We ran r²SCAN on CdGaSbTe (R3m, #160) and found that its r2SCAN electron-phonon coupling constant λ at a doping of 0.1 holes per atom is 0.31, its logarithmic average frequency of the Eliashberg function α²F(ω) from r2SCAN with 0.1 doped holes per atom is 8.8 meV, its r2SCAN-based critical temperature for superconductivity in anisotropic theory under p-type doping of 0.1 holes per atom is 0.0 K and its r2SCAN superconducting transition temperature at a doping of 0.1 holes per atom is 0.0 K. When the (01-12) surface of FeAlO3 (R-3) is calculated with r²SCAN+U, the specific surface energy is 1.54 J/m^2. We ran r²SCAN on Ca<sub>3</sub>Al<sub>2</sub>O<sub>6</sub> (R-3, #148) and found that its mean atomic volume is 13.7 A^3/atom. Measurements on Ca3Al2O6 (Pm-3m) find a volume of 13.43 Å³/atom (diffraction). When a (0001) slab of Sc<sub>4</sub>ZrO (R-3m, #166) is calculated with r²SCAN, the specific surface energy is 1.41 J/m^2.